First-principles data

Compound & Symmetry & System & Method & Remark & Result & observed \\
\hline
hexagonal BaNi2Cu3 & #191 & - & HSE06 & - & density of states within about 0.2 eV of the Fermi level 0.274 states/eV per atom & - \\
tetragonal BaZrN2 & #129 & at 8 GPa & HSE06 & - & calculated smallest direct gap 1.972 eV & BaZrN2 (P4/nmm) at ambient pressure: smallest direct gap 1.99 eV (298 K, diffuse reflectance) \\
orthorhombic GaAl2Sb3 & #44 & - & PET-OMAD-S (machine-learned potential) & without LO-TO splitting & highest zone-center phonon frequency 313 cm⁻¹ & - \\
rhombohedral InAl6N7 & #160 & +1% uniaxial strain along [0001] & r2SCAN & - & lattice constant a 3.141 Å; lattice constant c 54.99 Å; density 3.974 g/cm³; mean distance to the nearest neighbour 1.908 Å; shortest distance from Al to its first shell of neighbours 1.867 Å; longest distance from Al to its first shell of neighbours 1.921 Å & - \\
trigonal Al8P7As & #156 & - & PBEsol & - & elastic constant C13 44.70 GPa; elastic constant C33 168.2 GPa; elastic constant C44 35.11 GPa; Poisson's ratio (Hill average) 0.283; Vickers hardness (empirical estimate) 6.518 GPa; longitudinal speed of sound in a polycrystal 7.489 km/s & - \\
Al5Sn & Cmmm & - & WC & - & density of states within about 0.2 eV of the Fermi level 0.419 states/eV per atom & - \\
tetragonal Au2CuSbSe4 & #121 & - & r2SCAN+D4 & - & calculated band gap 0.0 eV & - \\
trigonal Al3AsSb2 & #164 & - & PBEsol & - & formation energy -0.1 eV per atom & - \\
tetragonal Ba3Ca2Bi2O2 & #115 & - & HSE12s & - & lowest optical phonon at the zone centre (negative if imaginary) -193.1 cm⁻¹ & - \\
tetragonal ZrNi6Al & #123 & at 4 GPa & r2SCAN+SOC & - & density of states within about 0.2 eV of the Fermi level 0.695 states/eV per atom & - \\
hexagonal Sc2WB6 & #191 & - & r2SCAN+rVV10 & - & formation energy -0.8 eV per atom & - \\
tetragonal BaScSiF & #129 & -0.75% biaxial strain in the (100) plane & HSE06 & - & calculated smallest direct gap 1.420 eV; energy relative to the unstrained cell 0.800 meV/atom; mean in-plane stress, positive in tension -0.683 GPa & - \\